DFT results

In the lab, unstrained ZnSiP2 (I-42d) shows a smallest direct gap of 2.96 eV (298 K). According to r2SCAN50, chalcopyrite ZnSiP2 (I-42d, No. 122) (-1.6% biaxial strain in the (001) plane) has a theoretical minimum vertical band gap of 4.258 eV.
At the r2SCAN level, TiNi3 (P21/m, No. 11) shows a minimum distance from Ni to any other atom of 2.466 Å.
According to r2SCAN, SnSi5CGe5 (P3m1, No. 156) has a volume of 20.5 Å^3/atom.
According to WC, SrLiP (P63/mmc) has a theoretical minimum vertical band gap of 1.423 eV.
According to r2SCAN, Mg2BiI (P4/mmm, No. 123) has a formation energy of -0.51 eV/atom.
At the rev-vdW-DF2 level, In6Te2Se3S (P3m1, No. 156) shows an a-axis length of 4.136 Å, a c lattice constant of 25.29 Å, a calculated density of 5.378 g/cm3 and an avg. NN distance r_NN of 2.720 Å.
According to SevenNet-l3i5 (machine-learned potential), KAgBa2Sb2 (P-6m2) has a lowest Γ-point phonon frequency excluding acoustic modes (imaginary reported as negative) of -33.25 cm⁻¹.
Experiment gives Mn3Ir (L12 (AuCu3 type), Pm-3m) an ordered moment of 2.6 μB (for Mn). At the r2SCAN level, Mn3Ir (I4/mmm, No. 139) (remark: doubtful) shows a density of states within about 0.2 eV of the Fermi energy of 0.642 states/eV per atom, a spin polarization P close to the Fermi level of 27.96 % and a maximum atom-resolved spin moment of 2.993 μ_B.
At the r2SCAN level, Ni2CoTaO6 (R3) (remark: doubtful) shows a density of states within about 0.2 eV of the Fermi energy of 0.416 states/eV per atom.
According to HSE06+D3, SrBi2O4 (C2/m, No. 12) (-2% biaxial strain in the (100) plane) has a volume of 18.3 Å^3/atom.
As measured, SnO2 (P42/mnm) has a volume of 11.92 Å³/atom (diffraction). At the r2SCAN level, SnO2 (Fd-3m, No. 227) shows a volume of 14.9 Å^3/atom.
At the r2SCAN+D3(BJ) level, HfTiVSe6 (Cm, No. 8) (+1.5% uniaxial strain along [010]) shows an a-axis length of 13.57 Å, a cell length b of 3.625 Å, a c lattice constant of 8.681 Å, a calculated density of 6.135 g/cm3, an avg. NN distance r_NN of 2.548 Å and a minimum first-shell distance around Hf of 2.617 Å.
At the PBEsol level, ordered In0.2Al0.8As0.8Sb0.2 (I-4m2, No. 119) (+2.4% biaxial strain in the (001) plane, other dimensions held) shows a directionally averaged hole effective mass (harmonic mean) of 0.143 m0, a strain energy of 12.31 meV atom⁻¹ and an avg. in-plane stress (+ = tension) of 3.130 GPa.
At the PBEsol level, TiPd2 (I4/mmm, No. 139) (+1.5% uniaxial strain along [100]) shows a density of states within about 0.2 eV of the Fermi energy of 0.644 states/eV per atom, an average Fermi velocity of 3.444 10⁵ m/s, a strain energy of -2.291 meV atom⁻¹ and an axial stress under uniaxial loading (tensile positive) of -2.209 GPa.
At the TASK level, Ag2CaSiS4 (Pmn21, No. 31) shows a theoretical energy gap of 3.45 eV.
At the RPA@r2SCAN level, SrCdTi2N4 (P4mm, No. 99) shows a formation energy of -1.02 eV/atom.
According to HSE06, MnAl (Pm-3m, No. 221) (spins tetrahedral) (remark: doubtful: it includes the strain energy of another functional's geometry) has an energy difference ΔE with respect to the FM-initialised solution of 59.67 meV per Mn atom.
According to QSGW, Sc2S2Te (Immm) (+3% biaxial strain in the (001) plane) has a theoretical minimum vertical band gap of 2.800 eV.
According to PBEsol, In5GaSb5As (P3m1, No. 156) (+1.5% biaxial strain in the (0001) plane, other dimensions held) has a strain energy of 4.750 meV atom⁻¹ and an avg. in-plane stress (+ = tension) of 1.519 GPa.
At the PBEsol level, Ag5Si3 (C2/m) shows a formation energy of 0.18 eV/atom.
At the M06-SX level, C28H14I2N4 (P-1, No. 2) shows a theoretical energy gap of 0.42 eV.
At the AM05 level, Pb3SeTe2 (P-3m1, No. 164) shows a theoretical energy gap of 0.68 eV.
At the PBEsol level, CrNbZn4 (F-43m) shows a volume of 13.8 Å^3/atom.
According to r2SCAN, Ba2LaTaO6 (P21/c) (+2.4% biaxial strain in the (010) plane) has a volume of 16.6 Å^3/atom.
At the PBEsol level, BaScSiF (P4/nmm, No. 129) shows a formation energy of -1.76 eV/atom.
According to GW (G0W0@PBEsol), In2SnF4 (I4/mmm, No. 139) has an onset of the high-absorption region (α ≥ 10/μm) of 3.167 eV, a reflectance R at λ = 589 nm of 18.23 %, a n(589 nm) of 2.490, an imaginary refractive index (589 nm) of 0.000, a n(193 nm) of 1.068 and an imaginary refractive index (193 nm) of 1.106.
At the PBEsol level, Ni3Ag3Ga2 (Pmmm, No. 47) shows a bulk modulus of 153 GPa.
According to HSE06, Sb2InSn (P4/mmm, No. 123) (-1% biaxial strain in the (001) plane) (remark: doubtful) has a strain energy of 2.779 meV atom⁻¹.
According to EAM (force field), B2 W0.5Mo0.5 (Pm-3m, No. 221) (+1% biaxial strain in the (001) plane) has a volume of 16.1 Å^3/atom.
At the HSE06+D3 level, LaFBr2 (P63/mmc, No. 194) shows a theoretical energy gap of 5.10 eV.
At the SOGGA11 level, CI3F3Ge (C2/m, No. 12) (remark: doubtful) shows a directionally averaged hole effective mass (harmonic mean) of 2.254 m0.
According to PBEsol, PbHg3Te4 (I-42m) has a theoretical minimum vertical band gap of 0.938 eV.